First-principles data

CaH4CdO4, nanosheet by HSE03 → calculated smallest direct gap 4.125 eV
MgZnO2 in R3m, +1% biaxial strain in the (0001) plane by HSE06@PBE → calculated smallest direct gap 3.308 eV; vs observed: MgZnO2 (alloy, P63mc): band gap 4.5 eV (film)
InGa7P8 in P3m1, +3% biaxial strain in the (0001) plane by DFT-LDA (remark: doubtful) → energy relative to the unstrained cell 20.79 meV/atom
Cd6S3Se2Te in P3m1, +1.5% biaxial strain in the (0001) plane, other dimensions held by DFT (PBE) → mean distance to the nearest neighbour 2.636 Å, shortest distance from Se to its first shell of neighbours 2.682 Å, longest distance from Se to its first shell of neighbours 2.707 Å
GeSi2O6 in C2, +1.5% biaxial strain in the (010) plane by HSE06@PBE → calculated band gap 6.22 eV
B5NP4 in Cm, -3% uniaxial strain along [010] by PET-OMat-S (machine-learned potential) → energy relative to the unstrained cell 11.32 meV/atom, uniaxial stress, positive in tension -11.82 GPa
IrMnS4 in P21/c by DFT-LDA (remark: doubtful) → density of states within about 0.4 eV of the Fermi level 0.167 states/eV per atom
RbLuAsI in R3m by DFT (PBEsol) → volume 32.9 Å³ per atom
B2 AuZn in Pm-3m, +3% shear strain between [001] and [110] by DFT (PBE) (remark: without LO-TO splitting) → highest zone-center phonon 142 cm⁻¹
Al3As2Sb in Imm2, -1% biaxial strain in the (001) plane by DFT (PBEsol) → lattice constant a 4.092 Å, lattice constant b 12.27 Å, lattice constant c 5.893 Å, density 3.958 g/cm³, mean distance to the nearest neighbour 2.485 Å, shortest distance from As to its first shell of neighbours 2.457 Å
Ga3AlAsSb3 in P3m1, +2% biaxial strain in the (10-10) plane, other dimensions held by MACE-MPA-0 (machine-learned potential) → energy relative to the unstrained cell 8.365 meV/atom, mean in-plane stress, positive in tension 2.251 GPa
TiS3 in P21/m, +1.5% biaxial strain in the (001) plane, other dimensions held by DFT-LDA (remark: doubtful: the gap is so narrow that the bands may be inverted) → hole mass (harmonic mean over directions) 0.704 m_e; vs observed: unstrained TiS3 (P21/m): hole mass 0.95 m_e (along b, nano-ARPES)
Sb2Se3 in Pnma, -2% biaxial strain in the (100) plane by DFT-LDA → energy relative to the unstrained cell 5.414 meV/atom, mean in-plane stress, positive in tension -1.655 GPa
In2AlP2As in P3m1, on the lattice of In2GaP2As by HSE06 hybrid DFT → calculated smallest direct gap 1.411 eV
zinc-blende BeS, -1.5% uniaxial strain along [001] by GW (G₀W₀@PBE) → calculated band gap 4.41 eV; vs observed: unstrained BeS (F-43m): band gap 5.5 eV
rock-salt ZrN in Fm-3m, -1.6% uniaxial strain along [110] by SevenNet-l3i5 (machine-learned potential) → energy relative to the unstrained cell 2.835 meV/atom, uniaxial stress, positive in tension -4.651 GPa